Calculations on CuCNSe [R3m] with DFT (PBEsol) yield a volumetric mass density of 3.640 g/cc, a mean distance to the closest neighbouring atom of 1.510 angstrom, an a-axis length of 3.989 angstrom, a cell parameter along the c axis of 16.73 angstrom and an avg. 1NN shell distance (Se site) of 1.827 angstrom.
With DFT (PBEsol), we obtain for a 2D sheet of TiReS4 a density of electronic states g(E) within roughly 0.2 eV on either side of the Fermi level of 0.305 states/eV per atom.
Calculations on Mg2In3As3 [P4mm] with DFT (PBEsol) yield a ΔEf of -0.02 eV/atom.
Calculations on ordered Cd0.5Zn0.5Te [Cm] ((001)-plane biaxial strain: +3%) with HSE06@PBE yield a calculated minimum vertical band gap of 1.429 eV.
With HSE06@PBE, we obtain for ordered Sn0.25Ge0.75Se [Pm] (under uniaxial strain of +1.5% in the [010] direction) a calculated minimum vertical band gap of 1.234 eV.
With WC, we obtain for nickelous oxide [R-3m] ((11-20)-plane biaxial strain: +2.4%) a calculated band gap of 0.71 eV. Experiment gives unstrained NiO (R-3m) a band gap of 4.0 eV (powder, O K-edge x-ray emission and absorption).
With SevenNet-l3i5 (machine-learned potential), we obtain for MgGa2S2Se2 [C2] a V/N of 24.6 Å3/atom.
Calculations on Y2Mn2O7 [Fd-3m] (+1% biaxial strain in the (110) plane) with SevenNet-0 (machine-learned potential) yield a V/N of 11.7 Å3/atom. Experiment gives unstrained Y2Mn2O7 (Fd-3m) a volume of 11.03 Å³/atom (diffraction).
Calculations on SnPtS4 [P2/m] ((100)-plane biaxial strain: -1%) with PBE0@PBE yield a calculated band gap of 2.08 eV.
Calculations on ordered Sc0.75In0.25N [I4/mmm] with PET-MAD-S 1.6 (machine-learned potential) yield a bulk modulus B0 of 189 GPa.
Calculations on LiNb2O4 [Fd-3m] with PET-OMat-S (machine-learned potential) yield a V/N of 11.6 Å3/atom.
Calculations on ordered Ta0.5Nb0.5N [P-6m2] ((10-10) biaxial strain, ε∥ = +3.6%, ε⊥ = 0) with PBEsol+SOC yield a density of electronic states g(E) within roughly 0.2 eV on either side of the Fermi level of 0.203 states/eV per atom and a mean magnitude of the group velocity on the Fermi surface of 3.855 10⁵ m/s.
With DFT (PBE), we obtain for TaNbAsP [Pc] (-1.6% biaxial strain in the (010) plane) an E_strain of 12.16 meV per atom and an avg. in-plane stress (+ = tension) of -7.321 GPa.
With DFT (PBE), we obtain for TiO2 [P3121] (-0.5% uniaxial strain along [0001]) (remark: doubtful) a hole conductivity effective mass (directional harmonic mean) of 1.689 m₀. Experimentally, unstrained TiO2 (anatase, I41/amd) has a hole mass of 0.8 m_e (298 K).
With PBE+U, we obtain for Li4Nb3V5O16 [Cm] a ΔEf of -2.64 eV/atom.
Calculations on Ba2Bi [I4/mmm] ((001)-plane biaxial strain: +1%) with PET-OMAD-S (machine-learned potential) yield a V/N of 43.8 Å3/atom.
With DFT (PBE), we obtain for LiCo6P4 [P-6m2] ((11-20)-plane biaxial strain: -3%) (remark: doubtful) an E_strain of 24.60 meV per atom.
Calculations on Ga3PAsSb [P3m1] with r2SCAN0 yield a calculated band gap of 1.30 eV.
With rev-vdW-DF2, we obtain for TaW6Mo [R-3m] (remark: doubtful: it includes the strain energy of another functional's geometry) a ΔEf of -0.05 eV/atom.
Calculations on WC-type niobium(III) nitride [P-6m2] ((0001)-plane biaxial strain: -0.5%) with DFT (PBE) (remark: without LO-TO splitting) yield a highest phonon wavenumber at q = 0 (without LO–TO splitting) of 526 cm-1.
Calculations on rock-salt LaP [Fm-3m] (+1.2% biaxial strain in the (001) plane) with PET-OMat-S (machine-learned potential) (remark: without LO-TO splitting) yield a highest phonon wavenumber at q = 0 (without LO–TO splitting) of 159 cm-1.
With PBE+U, we obtain for ordered Ba0.2Ca0.8VO3 [P1] a magnetization M of 0.12 μB per atom.
Calculations on W2Se3Te [P3m1] (+2% biaxial strain in the (0001) plane) with PBE+D3(BJ) yield an a-axis length of 3.400 angstrom, a cell parameter along the c axis of 12.93 angstrom, a volumetric mass density of 9.396 g/cc, a mean distance to the closest neighbouring atom of 2.583 angstrom, a shortest Se–neighbor distance in the first coordination shell of 2.550 angstrom and a maximum first-shell bond length around selenium of 2.561 angstrom.
With revPBE, we obtain for TiW [Pm-3m] a density of electronic states g(E) within roughly 0.2 eV on either side of the Fermi level of 1.617 states/eV per atom and a mean magnitude of the group velocity on the Fermi surface of 4.595 10⁵ m/s.
Calculations on KLaHf2O6 [P4/mmm] with MACE-MPA-0 (machine-learned potential) yield a shear modulus (VRH average) of 89.50 GPa, a VRH Young's modulus of 228.9 GPa, an elastic stiffness constant C11 of 311.1 GPa, an elastic stiffness constant C12 of 84.91 GPa, an elastic stiffness constant C13 of 105.3 GPa and an elastic stiffness constant C33 of 342.9 GPa.
With DFT (PBEsol), we obtain for Ag3In [P-3m1] a calculated band gap of 0.00 eV.
With GW (G0W0@PBE), we obtain for Mg3SbH3 [Pm-3m] a calculated minimum vertical band gap of 2.546 eV.
With DFT (PBE), we obtain for MgZrCl3 [Cmcm] (remark: doubtful: a missing or small moment may come from starting with too little spin, or none) an a-axis length of 4.905 angstrom, a lattice constant b of 13.49 angstrom, a cell parameter along the c axis of 6.397 angstrom, a volumetric mass density of 3.482 g/cc and a mean distance to the closest neighbouring atom of 2.575 angstrom.
With PET-OMat-S (machine-learned potential), we obtain for In4NPAs2 [R3m] a V/N of 25.2 Å3/atom.
Calculations on SrSn2 [P6/mmm] with DFT (r2SCAN) yield a volumetric mass density of 5.431 g/cc, a mean distance to the closest neighbouring atom of 3.160 angstrom, an a-axis length of 5.019 angstrom, a cell parameter along the c axis of 4.556 angstrom and a mean Sn-site bond distance (CN = 3) of 2.898 angstrom.
With MS2, we obtain for indium oxide bromide [Pmmn] (under uniaxial strain of +4.5% in the [010] direction) a calculated band gap of 2.22 eV.
Calculations on InGaBi2 [P3m1] with SevenNet-l3i5 (machine-learned potential) yield a ΔEf of 0.04 eV/atom.